When Ir3Pd [Pm-3m] (on the lattice of Ni3Pd) is calculated with PBEsol, the Poisson's ratio (Hill average) is 0.326, the longitudinal speed of sound in a polycrystal is 7.244 km/s, the transverse speed of sound in a polycrystal is 3.678 km/s and the elastic Debye temperature is 543.1 K.

When Mg4SnSiO8 [F-43m] is calculated with r2SCAN, the Poisson's ratio (Hill average) is 0.277, the longitudinal speed of sound in a polycrystal is 8.143 km/s, the transverse speed of sound in a polycrystal is 4.521 km/s and the elastic Debye temperature is 687.3 K.

When rocksalt HfC is calculated with PBEsol, the Poisson's ratio (Hill average) is 0.199, the longitudinal speed of sound in a polycrystal is 6.288 km/s, the transverse speed of sound in a polycrystal is 3.854 km/s and the elastic Debye temperature is 550.1 K. In the lab, it shows a Poisson's ratio of 0.17 (rock salt) and a Debye temperature of 553 K (from elastic constants, per gram-atom basis, average or preferred value).

We ran PBE on perovskite BaSnO3 and found that its Poisson's ratio (Hill average) is 0.227, its longitudinal speed of sound in a polycrystal is 6.048 km/s, its transverse speed of sound in a polycrystal is 3.595 km/s and its elastic Debye temperature is 483.8 K. Measurements on it find a Poisson's ratio of 0.221 (polycrystal, 95% dense, ultrasonic pulse-echo), a longitudinal speed of sound of 6150 m/s (cubic perovskite), a transverse speed of sound of 3.814 km/s (cubic, ceramic, ultrasonic pulse-echo) and a Debye temperature of 497 K (single crystal, calorimetric, flux-grown, undoped).

When cubic TiSiO4 [F-43m] (in the unit cell of GeSiO4) is calculated with AM05, the Poisson's ratio (Hill average) is 0.443, the longitudinal speed of sound in a polycrystal is 9.257 km/s, the transverse speed of sound in a polycrystal is 2.971 km/s and the elastic Debye temperature is 375.0 K.

When LaO [Fm-3m] (on the lattice of CeO) is calculated with PBEsol, the Poisson's ratio (Hill average) is 0.334, the longitudinal speed of sound in a polycrystal is 6.189 km/s, the transverse speed of sound in a polycrystal is 3.092 km/s and the elastic Debye temperature is 420.3 K. When unstrained LaO (Fm-3m) is measured, the Debye temperature is 305 K (polycrystal, calorimetric, normal-state heat capacity).

We ran LDA on cubic rubidium telluride (Rb2Te) [Fm-3m] and found that its Poisson's ratio (Hill average) is 0.329, its longitudinal speed of sound in a polycrystal is 2.558 km/s, its transverse speed of sound in a polycrystal is 1.292 km/s and its elastic Debye temperature is 119.3 K.

We ran LDA on aluminum antimonide (AlSb) and found that its Poisson's ratio (Hill average) is 0.260, its Vickers hardness (empirical estimate) is 4.867 GPa, its longitudinal speed of sound in a polycrystal is 4.781 km/s, its transverse speed of sound in a polycrystal is 2.721 km/s and its elastic Debye temperature is 295.3 K. Experiment gives it a Poisson's ratio of 0.268 (isotropic average of measured elastic constants), a Knoop hardness of 4 GPa, a longitudinal speed of sound of 4.85 km/s (298 K), a transverse speed of sound of 2.84 km/s and a Debye temperature of 292 K (zincblende, 300 K).

When cubic potassium tin telluride (K4SnTe4) [P-43m] is calculated with PBE, the Poisson's ratio (Hill average) is 0.316, the longitudinal speed of sound in a polycrystal is 2.453 km/s, the transverse speed of sound in a polycrystal is 1.273 km/s and the elastic Debye temperature is 121.2 K.

We ran PBE on antifluorite K2ReCl6 (remark: not the ground state) and found that its Poisson's ratio (Hill average) is 0.284, its longitudinal speed of sound in a polycrystal is 2.578 km/s, its transverse speed of sound in a polycrystal is 1.417 km/s and its elastic Debye temperature is 154.2 K.

We ran PBEsol on cubic rubidium cadmium fluoride (RbCdF3) [Pm-3m] (in the unit cell of RbMnF3) and found that its Poisson's ratio (Hill average) is 0.379, its longitudinal speed of sound in a polycrystal is 5.332 km/s, its transverse speed of sound in a polycrystal is 2.356 km/s and its elastic Debye temperature is 321.8 K. In the lab, unstrained RbCdF3 (cubic perovskite, Pm-3m) shows a longitudinal speed of sound of 4.387 km/s (298 K, Hill average of single-crystal elastic constants, ultrasonic pulse) and a transverse speed of sound of 2.274 km/s (298 K, Hill average of single-crystal elastic constants, ultrasonic pulse). In the lab, unstrained RbCdF3 (perovskite (cubic), Pm-3m) shows a Poisson's ratio of 0.316 (298 K, Hill average from single-crystal constants, ultrasonic pulse) and a Debye temperature of 294.5 K (298 K, from elastic constants, from room-temperature elastic constants, Hill average).

When cubic rubidium potassium calcium fluoride (RbKCa2F6) [Fm-3m] is calculated with PBE, the Poisson's ratio (Hill average) is 0.271, the longitudinal speed of sound in a polycrystal is 5.310 km/s, the transverse speed of sound in a polycrystal is 2.976 km/s and the elastic Debye temperature is 375.4 K.

We ran LDA on cubic lanthanum boride (LaB6) [Pm-3m] and found that its Poisson's ratio (Hill average) is 0.200, its longitudinal speed of sound in a polycrystal is 8.762 km/s, its transverse speed of sound in a polycrystal is 5.363 km/s and its elastic Debye temperature is 821.9 K. When it is measured, the Poisson's ratio is 0.2 and the Debye temperature is 468 K (from resistivity below 300 K, all phonon modes considered).

When BN [F-43m] is calculated with rev-vdW-DF2, the Poisson's ratio (Hill average) is 0.119, the Vickers hardness (empirical estimate) is 58.28 GPa, the longitudinal speed of sound in a polycrystal is 16.02 km/s, the transverse speed of sound in a polycrystal is 10.53 km/s and the elastic Debye temperature is 1898 K. Experimentally, BN (F-43m) has a Poisson's ratio of 0.15 (cubic), a Knoop hardness of 4700 kgf/mm² (cubic, 298 K), a longitudinal speed of sound of 16420 m/s (zincblende, orientational average, from measured elastic moduli), a transverse speed of sound of 10780 m/s (zincblende, orientational average, from measured elastic moduli) and a Debye temperature of 1700 K (zincblende, derived from infrared spectrum, infrared spectroscopy).

When cubic cadmium niobium oxide (Cd2Nb2O7) [Fd-3m] is calculated with PBEsol, the Poisson's ratio (Hill average) is 0.283, the longitudinal speed of sound in a polycrystal is 6.539 km/s, the transverse speed of sound in a polycrystal is 3.595 km/s and the elastic Debye temperature is 511.8 K.

When cubic tungsten sulfide (WS2) [Fd-3m] is calculated with r2SCAN, the Poisson's ratio (Hill average) is 0.233, the longitudinal speed of sound in a polycrystal is 4.490 km/s, the transverse speed of sound in a polycrystal is 2.648 km/s and the elastic Debye temperature is 335.8 K. Experimentally, WS2 (2M (monoclinic, 1T' layers), C2/m) has a Debye temperature of 213.4 K (powder, calorimetric, heat capacity).

When BaAl2 [Fd-3m] is calculated with vdW-DF-cx, the Poisson's ratio (Hill average) is 0.209, the longitudinal speed of sound in a polycrystal is 4.595 km/s, the transverse speed of sound in a polycrystal is 2.786 km/s and the elastic Debye temperature is 313.7 K.

When cubic zirconium vanadium carbide (Zr3VC4) [Pm-3m] is calculated with PBEsol, the Poisson's ratio (Hill average) is 0.214, the longitudinal speed of sound in a polycrystal is 8.520 km/s, the transverse speed of sound in a polycrystal is 5.141 km/s and the elastic Debye temperature is 742.6 K.

We ran PBE on fcc Fe [Fm-3m] (remark: not the ground state) and found that its Poisson's ratio (Hill average) is 0.229, its longitudinal speed of sound in a polycrystal is 6.710 km/s, its transverse speed of sound in a polycrystal is 3.979 km/s and its elastic Debye temperature is 598.2 K. When Fe (Im-3m) is measured, the longitudinal speed of sound is 5920 m/s (acoustic wave velocities). When Fe (phase not stated) is measured, the transverse speed of sound is 3240 m/s (Armco iron (commercially pure)) and the Debye temperature is 453 K (32 to 95 K, calorimetric, fit over the temperature range). When Fe (α, Im-3m) is measured, the Poisson's ratio is 0.28 (293 K).

We ran PBE on zinc-blende ZnS [F-43m] and found that its Poisson's ratio (Hill average) is 0.296, its longitudinal speed of sound in a polycrystal is 5.346 km/s, its transverse speed of sound in a polycrystal is 2.880 km/s and its elastic Debye temperature is 351.7 K. As measured, ZnS (F-43m) has a Poisson's ratio of 0.318 (isotropic average of measured elastic constants), a longitudinal speed of sound of 5.38 km/s (sphalerite), a transverse speed of sound of 2.78 km/s (from the shear modulus and density) and a Debye temperature of 315 K (cubic, 300 K).

When cubic calcium lanthanum tantalum oxide (CaLaTa2O6) [Fm-3m] is calculated with PBE, the Poisson's ratio (Hill average) is 0.419.

When cubic rubidium tungsten chloride (Rb2WCl6) [Fm-3m] (in the unit cell of Cs2WCl6) is calculated with PBE, the Poisson's ratio (Hill average) is 0.255, the longitudinal speed of sound in a polycrystal is 1.731 km/s, the transverse speed of sound in a polycrystal is 0.992 km/s and the elastic Debye temperature is 102.8 K.

We ran LDA on cubic SrZrO3 [Pm-3m] and found that its Poisson's ratio (Hill average) is 0.264, its longitudinal speed of sound in a polycrystal is 7.513 km/s, its transverse speed of sound in a polycrystal is 4.252 km/s and its elastic Debye temperature is 586.8 K. As measured, SrZrO3 (Pnma) has a Poisson's ratio of 0.25.

When cubic In4AsP3 [P-43m] is calculated with RPBE, the Poisson's ratio (Hill average) is 0.267, the Vickers hardness (empirical estimate) is 4.416 GPa, the longitudinal speed of sound in a polycrystal is 4.467 km/s, the transverse speed of sound in a polycrystal is 2.520 km/s and the elastic Debye temperature is 274.0 K.

When CsRbZrI6 [F-43m] is calculated with PBEsol, the Poisson's ratio (Hill average) is 0.283, the longitudinal speed of sound in a polycrystal is 2.018 km/s, the transverse speed of sound in a polycrystal is 1.110 km/s and the elastic Debye temperature is 105.9 K.

When cubic strontium titanium oxide (SrTiO3) [Pm-3m] (in the unit cell of SrFeO3) is calculated with r2SCAN, the Poisson's ratio (Hill average) is 0.256, the longitudinal speed of sound in a polycrystal is 9.031 km/s, the transverse speed of sound in a polycrystal is 5.173 km/s and the elastic Debye temperature is 763.0 K. As measured, unstrained SrTiO3 (Pm-3m) has a Poisson's ratio of 0.23 and a Debye temperature of 490 K. As measured, unstrained SrTiO3 (perovskite, Pm-3m) has a transverse speed of sound of 4.778 km/s (298 K, Hill average of single-crystal elastic constants, ultrasonic pulse). As measured, unstrained SrTiO3 (perovskite, cubic, Pm-3m) has a longitudinal speed of sound of 8.029 km/s (298 K, Hill average of single-crystal constants, ultrasonic pulse).

We ran rev-vdW-DF2 on rocksalt ScN (in the unit cell of HfN) and found that its Poisson's ratio (Hill average) is 0.183, its longitudinal speed of sound in a polycrystal is 9.773 km/s, its transverse speed of sound in a polycrystal is 6.088 km/s and its elastic Debye temperature is 884.6 K. Experiment gives unstrained ScN (Fm-3m) a Debye temperature of 721 K.

When L12 AgAu3 [Pm-3m] is calculated with PBEsol, the Poisson's ratio (Hill average) is 0.411, the longitudinal speed of sound in a polycrystal is 3.423 km/s, the transverse speed of sound in a polycrystal is 1.330 km/s and the elastic Debye temperature is 175.1 K.

We ran r2SCAN on vacancy-ordered double perovskite Rb2SnCl6 [Fm-3m] and found that its Poisson's ratio (Hill average) is 0.269, its longitudinal speed of sound in a polycrystal is 2.840 km/s, its transverse speed of sound in a polycrystal is 1.598 km/s and its elastic Debye temperature is 172.1 K.

We ran PBEsol on cubic Ca6SnSiN2 [Fm-3m] and found that its Poisson's ratio (Hill average) is 0.229, its longitudinal speed of sound in a polycrystal is 6.002 km/s, its transverse speed of sound in a polycrystal is 3.557 km/s and its elastic Debye temperature is 418.4 K.

We ran PBEsol on cubic calcium iron hydride (Ca2FeH6) [Fm-3m] (in the unit cell of Ca2OsH6) and found that its Poisson's ratio (Hill average) is 0.162, its longitudinal speed of sound in a polycrystal is 6.014 km/s, its transverse speed of sound in a polycrystal is 3.820 km/s and its elastic Debye temperature is 577.7 K.

We ran PBEsol on cubic cadmium zinc scandium oxide (CdZnSc4O8) [F-43m] and found that its Poisson's ratio (Hill average) is 0.320, its longitudinal speed of sound in a polycrystal is 7.216 km/s, its transverse speed of sound in a polycrystal is 3.716 km/s and its elastic Debye temperature is 535.5 K.